First-principles data

crystal & space group & system & theory & remark & work function [eV] & expt. \\
\hline
TiSn$_{4}$S$_{10}$ & - & chlorine incorporated on the sulfur sublattice (site 1 of 5) in a sheet, doped with 10% chlorine & PBE & - & 5.36 & - \\
(100)-oriented CoAuSi$_{2}$ surface & Pmn2$_{1}$, orthorhombic & 5.3-Å-thick slab & PBE & - & 4.60 & - \\
RuPdSi4 & R-3m & (11-20) surface, 4.0 Å film & PBE & - & 4.79 & - \\
(110)-oriented cubic ZrC surface & - & 6.7-Å-thick slab & optB86b-vdW & - & 3.31 & ZrC (Fm-3m): work function 3.5 eV \\
(001)-oriented RuPd$_{2}$NiGe$_{2}$ surface & P$\bar{4}$m2, tetragonal & 13.0-Å-thick slab & PBEsol & - & 4.76 & - \\
WSiGe & Pmmn & (010) surface, 16.1 Å film & r2SCAN & - & 4.54 & - \\
Sn$_{3}$S$_{2}$Se$_{4}$ & - & bismuth incorporated on the tin sublattice (next to 3 S and 3 Se) in a sheet, 1 out of 9 & PBE & - & 6.07 & - \\
(110)-oriented fluorite-type PtAl$_{2}$ surface & Fm$\bar{3}$m, cubic & 10.4-Å-thick slab & PBEsol & - & 4.58 & - \\
WMoSi$_{4}$ & - & film with its surfaces parallel to the (100) planes, t$_{film}$ ≈ 8 Å, surface ∥ parent {001}_tet, Ge replacing the outermost Si & PW91 & - & 4.29 & - \\
Hf2Ge & I4/mcm & (101) surface, 6.2 Å film & PBEsol & - & 3.53 & - \\
(001)-oriented cubic Ti$_{2}$C surface & - & 8.6-Å-thick slab & PBEsol & - & 3.87 & - \\
D022 NbAl3 & I4/mmm & (100) surface, 7.7 Å film & PBE & - & 4.53 & - \\
(100)-oriented LuNi$_{2}$B$_{2}$C surface & I4/mmm, tetragonal & 6.9-Å-thick slab & PBEsol & - & 4.39 & - \\
RhAl & - & film with its surfaces parallel to the (110) planes, ~8 Å thick, outermost Al replaced by Zr & r2SCAN & - & 4.06 & - \\
HfZrN2 & P-6m2 & (11-20) surface, 7.9 Å film & vdW-DF-C09 & - & 3.35 & - \\
GeSb$_{2}$SeTe$_{3}$ & - & neutral germanium-site vacancy in a sheet, calculated in a cell of 28 atoms & r2SCAN & doubtful & 5.97 & - \\